Cd4Hg2SeTe5 [Cm]
functional: DFT (PBEsol)
remark: doubtful: the gap is so narrow that the bands may be crossed or inverted
theoretical bandgap energy: 0.03 eV

scheelite-type potassium pertechnetate, ε$_{biax}$ = -1.6% in the (001) plane
functional: hybrid DFT (HSE06)
theoretical bandgap energy: 4.79 eV

tetragonal InRh$_{6}$V [P4/mmm, tetragonal]
functional: DFT (PBEsol)
elastic constant C$_{33}$: 340.1 GPa
elastic constant C$_{44}$: 137.6 GPa
Poisson's ratio (Voigt–Reuss–Hill average): 0.298
polycrystalline P-wave velocity: 5.888 km/s
isotropic aggregate V$_{S}$: 3.159 km/s
Debye temperature from elastic constants: 435.3 K

La2CdSi2 [C2/m]
functional: DFT (PBEsol)
enthalpy of formation: -0.59 eV/atom

monoclinic CrTa$_{2}$HfC$_{4}$ [C2/m, monoclinic]
functional: DFT (PBEsol)
average DOS within approximately ±0.2 eV of the Fermi level: 0.311 states/eV per atom
degree of spin polarisation around E$_{F}$: 2.15 %
largest local magnetic moment (spin contribution): 1.826 Bohr magnetons

monoclinic SnAgFrCl$_{2}$F$_{4}$ [C2, monoclinic], (001)-plane biaxial strain: +1.6%, cell clamped out of plane
functional: r2SCAN+rVV10
theoretical direct band gap: 2.986 eV

monoclinic AgK$_{2}$AsSeS$_{3}$ [Cm, monoclinic]
functional: hybrid DFT (HSE06)
theoretical bandgap energy: 1.97 eV

HfCoIn5 [P4/mmm]
functional: hybrid DFT (HSE06)
remark: without LO-TO splitting
top zone-centre optical mode: 206 cm-1

cubic carbon dioxide [Pa-3, cubic], under 1.5 GPa pressure
functional: rVV10
volume per atom: 12.5 Å³ per atom
measured: CO2 (Pa-3) at ambient pressure: volume 14.82 Å³/atom (150 K, diffraction)

TaMoRuRh5 [No. 25]
functional: DFT (LDA)
theoretical bandgap energy: 0.00 eV

monoclinic InCo$_{3}$Fe$_{2}$ [C2/m, monoclinic]
functional: PET-OMat-S (machine-learned potential)
Voigt–Reuss–Hill shear modulus: 47.92 GPa
polycrystalline Young's modulus (Hill): 129.8 GPa
Poisson's ratio (Voigt–Reuss–Hill average): 0.354
polycrystalline P-wave velocity: 4.935 km/s
isotropic aggregate V$_{S}$: 2.344 km/s
Debye temperature from elastic constants: 335.6 K

cubic cesium hexafluoroiridate(IV) [Fm-3m, cubic], (111)-plane biaxial strain: +3%, cell clamped out of plane
functional: DFT (r2SCAN)
degree of spin polarisation around E$_{F}$: -100 %
largest local magnetic moment (spin contribution): 0.721 Bohr magnetons
strain energy: 2.457 meV per atom
mean in-plane stress (negative in compression): 1.022 GPa